DFT results

Formula  Symmetry  Theory  Shear modulus (isotropic average) [GPa]  Isotropic modulus of elasticity E [GPa]  Isotropic Poisson ratio ν  Second-order elastic constant C11 [GPa]  Second-order elastic constant C12 [GPa]  Second-order elastic constant C13 [GPa]  measured
hP12-tungsten diboride  -  DFT (LDA)  243  592  0.219  636  161  209  -
PrAlO3  R-3c  RPBE  111  273  0.233  328  107  76.9  -
Bi2Ge3O9  P6_3/m, No. 176  vdW-DF2  28.2  70.0  0.241  91.2  20.2  29.3  -
Cr2GeC MAX phase  P63/mmc  PBE+D3  97.1  251  0.294  310  138  145  shear modulus 80 GPa (ultrasound), Young's modulus 200 GPa (polycrystal), Poisson's ratio 0.29 (211 MAX phase)
matlockite-type BaClF  P4/nmm  DFT-HSE06  19.4  50.6  0.305  72.3  23.4  34.3  C11 71.9 GPa (sound velocities), C12 28.2 GPa (sound velocities), C13 31.9 GPa (sound velocities)
NbN  Fm-3m  DFT (LDA)  148  390  0.316  783  138  138  shear modulus 165 GPa (Voigt average of elastic constants measured by neutron scattering), Young's modulus 400 GPa (sound velocity), Poisson's ratio 0.26 (sound velocity), C11 608 GPa (295 K, neutron scattering), C12 134 GPa (295 K, neutron scattering)
alpha-NbO2  I41/a  DFT (LDA)  82.7  222  0.343  355  123  194  shear modulus 97.7 GPa (tetragonal, 298 K, Hill average from single-crystal constants, ultrasonic pulse), Poisson's ratio 0.318 (tetragonal, 298 K, Hill average from single-crystal constants, ultrasonic pulse), C11 433 GPa (low-temperature phase (distorted rutile), at low temperature), C12 93 GPa (single crystal, 293 K), C13 171 GPa (single crystal, 293 K)
alpha-nickel sulphide  P6_3/mmc, No. 194  BLYP  17.3  48.9  0.411  138  82.7  58.5  -
NdB6 (neodymium hexaboride)  Pm-3m, No. 221  r2SCANh  118  291  0.236  492  29.8  29.8  C11 469 GPa (single crystal, 200 K, ultrasonic), C12 73 GPa (single crystal, 200 K, ultrasonic)
nantokite (copper monochloride)  -  HSE06+D3  9.28  26.4  0.420  61.3  51.5  51.5  shear modulus 8.9 GPa, Young's modulus 24.8 GPa, Poisson's ratio 0.396 (zincblende, Hill average from single-crystal stiffnesses, ultrasonic pulse), C11 47 GPa (sphalerite, 300 K), C12 36.3 GPa (sphalerite)
ThO2  Fm-3m  rVV10  86.6  225  0.298  343  107  107  shear modulus 100.6 GPa (ceramic, pore-free), Young's modulus 249.1 GPa (zero porosity, derived from single-crystal data), Poisson's ratio 0.284 (single crystal, 298 K, Voigt-Reuss-Hill average of ultrasonic single-crystal constants), C11 377 GPa (fluorite, single crystal, 300 K, inelastic neutron scattering), C12 106 GPa (cubic, single crystal, 298 K)
C-type yttrium sesquioxide  -  DFT (LDA)  67.1  177  0.316  233  123  123  shear modulus 65.5 GPa (cubic, polycrystal, 298 K, resonance), Young's modulus 165 GPa (cubic, ceramic), Poisson's ratio 0.295 (293 K), C11 223.6 GPa (single crystal, 295 K, Brillouin spectroscopy), C12 112 GPa (cubic)
rocksalt common salt  Fm-3m, No. 225  PBE+D3  16.7  41.7  0.250  61.6  11.0  11.0  shear modulus 15 GPa (halite), Young's modulus 40.1 GPa, Poisson's ratio 0.26 (rocksalt), C11 48.7 GPa (single crystal, 300 K), C12 12.8 GPa (halite, single crystal, 298 K)
rock-salt CaTe  Fm-3m  DFT-PBEsol  25.4  63.0  0.240  93.5  13.8  13.8  -
PbHfO3 (lead hafnium oxide)  Pbam, No. 55  AM05  74.7  188  0.259  191  90.2  58.3  -
paraelectric antimony sulphoiodide  Pnma, No. 62  rVV10  9.79  25.6  0.307  33.1  11.7  12.3  -
calcium metagermanate perovskite  Pnma, No. 62  RPBE  93.3  232  0.243  264  94.2  83.1  shear modulus 109 GPa (perovskite, isotropic aggregate)
indium monoantimonide-I  -  DFT-PBE  19.5  49.8  0.274  54.1  27.9  27.9  shear modulus 24.2 GPa (zincblende, isotropic polycrystal average), Young's modulus 61.9 GPa (zincblende, isotropic polycrystal average), Poisson's ratio 0.298 (isotropic average of measured elastic constants), C11 67.2 GPa (ZnS type, single crystal, adiabatic), C12 36.7 GPa (zincblende, 298 K)
MnP-type chromium monoarsenide  -  B3LYP  61.1  150  0.225  168  57.1  61.6  -
half-Heusler GdPdBi  -  DFT-r2SCAN  40.4  104  0.294  138  57.7  57.7  Young's modulus 102 GPa (half-Heusler, polycrystal, spark plasma sintered, PEM)
spinel tritin tetranitride  -  BEEF-vdW  92.8  231  0.246  234  111  111  shear modulus 64 GPa (γ, spinel, nanoindentation)
Li2GeO3 (lithium metagermanate)  Cmc2_1, No. 36  DFT-HSE06  45.7  113  0.240  135  42.9  44.9  -
Au (gold)  Fm-3m, No. 225  MS2  25.4  72.6  0.432  196  168  168  shear modulus 28.5 GPa (polycrystal, hard-drawn), Young's modulus 78 GPa (isotropic), Poisson's ratio 0.42 (hard drawn), C11 192.44 GPa (single crystal, 296.5 K), C12 163.1 GPa (single crystal, 300 K, adiabatic)
wurtzite CdS  P63mc  AM05  18.6  50.3  0.356  84.7  48.5  41.0  shear modulus 15 GPa (hexagonal, polycrystal, 293 K), Young's modulus 42 GPa (hexagonal, polycrystal, 293 K), Poisson's ratio 0.38 (hexagonal, 293 K, polycrystal average from single-crystal data), C11 83.1 GPa (single crystal, 298 K), C12 52.08 GPa (B4 (α-ZnS type), 300 K), C13 45.67 GPa (hexagonal, single crystal, 298 K)
YAl2  Fd-3m  LAK  69.7  165  0.185  195  34.1  34.1  C11 171 GPa
CaFeSi2O6  C2/c, No. 15  HSE06+D3  56.4  147  0.300  223  92.3  70.7  shear modulus 61 GPa (hedenbergite, single crystal, 298 K, isotropic average)
chalcopyrite zinc tin diarsenide  -  DFT-r2SCAN  35.4  89.4  0.261  93.1  46.5  46.7  Young's modulus 97.7 GPa
B2 YMg  Pm-3m  optB86b-vdW  21.4  54.9  0.281  52.8  36.2  36.2  shear modulus 26.8 GPa (Voigt average from measured stiffnesses), C11 53.3 GPa, C12 36.4 GPa
gadolinium orthoaluminate perovskite  -  DFT (LDA)  121  305  0.259  305  130  138  shear modulus 120 GPa (perovskite, isotropic aggregate value)
rocksalt titanium(III) nitride  Fm-3m, No. 225  revTPSS  197  483  0.224  635  121  121  shear modulus 210 GPa (polycrystal, 298 K), Young's modulus 350 GPa, Poisson's ratio 0.19 (cubic), C11 625 GPa (cubic), C12 165 GPa (cubic)
Bi2Ga4O9  Pbam  r2SCAN0  63.1  160  0.265  160  83.8  65.9  -
rock-salt HfC  Fm-3m  BLYP  170  406  0.193  451  105  105  shear modulus 186 GPa (average shear modulus), Young's modulus 461 GPa (B1 NaCl, 298 K), Poisson's ratio 0.16, C11 500 GPa (B1 NaCl, 298 K), C12 114 GPa (B1 NaCl, 298 K)